Calculated properties

| formula | space group | case | theory | remark | result |
|---|---|---|---|---|---|
| orthorhombic BaMg2O3 | Immm | - | an optimally tuned hybrid with spin-orbit coupling | - | calculated Eg 5.7 eV |
| NaCu15P16N32 | I-4 | - | r²SCANh | - | crystal density 5.19 g/cm^3; formation energy ΔEcp relative to the most competing phases 16 meV atom⁻¹ |
| rhombohedral Y2W2O7 | R3m | - | DFT-r2SCAN | - | B0 181 GPa |
| tetragonal NaCu7P8N16 (101) | I-4 | - | DFT-r2SCAN | may be polar | γ_surf 1.6 J m⁻² |
| rhombohedral PbSc2I2 | R-3m | - | DFT-HSE06 | - | calculated minimum direct band gap 1.04 eV |
| orthorhombic ordered InAs0.75P0.25 | Pmm2 | Zr-on-In substitution | a hydrogen-like model (on r²SCAN+rVV10's band mass) | a hydrogen-like estimate | donor level below the CBM (HSE06) 0.00 eV; HSE06 ionization energy of the deepest defect level, measured from the nearer band edge 0.00 eV |
| PbSn | F-43m | - | r²SCAN+rVV10 | - | atomic volume 38 Å^3/atom |
| CoAl2 | Fm-3m | (311) surface, no spin | DFT-r2SCAN | - | work function φ 4.3 eV |
| C3AsN3F8 | C2/c | (110) surface | r²SCAN+rVV10 | - | γ_surf 0.1 J m⁻² |
| tetragonal NiCdIn4 (114) | I4/mcm | spin-restricted | DFT-r2SCAN | - | γ_surf 0.6 J m⁻² |
| BiTeBr | P3m1 | (01-13) surface | r²SCAN+rVV10 | may be polar | γ_surf 0.4 J m⁻² |
| cubic Cu32N | Pm-3m | spin-restricted | DFT-r2SCAN | - | atomic volume 11 Å^3/atom |
| orthorhombic Cu3Pb | Pmmn | - | DFT-r2SCAN | - | ΔHf 0.2 eV/atom |
| MgTa2N4 | Cmcm | interstitial Ga | DFT-r2SCAN | may include the filling of a band | Eb of one added Ga atom -2.43 eV |
| orthorhombic NaCaLuF6 | Imm2 | - | an estimate of Ce³⁺'s light (r²SCAN+U ΔSCF and a learned potential's force constants, scaled to measurement) | - | predicted energy of the 5d–4f luminescence of Ce³⁺ 3.92 eV |
| monoclinic HfSi2O6 | C2/c | - | a fit to the RPA's screening (on r²SCAN's bands) | - | screening parameter μ 1.39 Å⁻¹ |
| monoclinic Ag7Te2Se2 | Cm | - | DFT-r2SCAN | - | total magnetic moment per atom 0.0 μB per atom |
| PtSiSb | Pbca | - | a search for surface states (r²SCAN) | a narrow gap among heavy atoms, without spin-orbit coupling | calculated portion of the bandgap spanned by surface states 0.21 eV |
| Ti2NbO6 | P-31m | - | DFT-r2SCAN | - | crystal density 4.93 g/cm^3; formation energy ΔEcp relative to the most competing phases 52 meV atom⁻¹; energy of cohesion 6.75 eV/atom; N(EF) 0.53 per eV per atom |
| monoclinic ZrNb5C4 | C2/m | - | DFT-r2SCAN | - | B0 230 GPa |
| monoclinic Sc4Al2O9 | P21/c | - | DFT-r2SCAN | - | atomic volume 12 Å^3/atom |
| monoclinic Cd3Se2S | Cc | - | DFT-HSE06 | - | total magnetic moment per atom 0.0 μB per atom |
| Hf5Ga3 | P63/mcm | - | r²SCAN+rVV10 | - | elongation of the Wulff shape 1; equilibrium crystal shape (ECS) flatness 1.12; surface area fraction of the dominant form on the equilibrium crystal shape 35.7 %; surface energy weighted by Wulff facet area fractions 2.25 J m⁻²; energy of formation of a 5 nm nanocrystal -0.193 eV/atom; sphericity of the equilibrium crystal shape 0.98 |
| CaSn2O3 | Pnma | - | r²SCAN+rVV10 | - | crystal density 5.03 g/cm^3; formation energy ΔEcp relative to the most competing phases 114 meV atom⁻¹; energy of cohesion 4.98 eV/atom |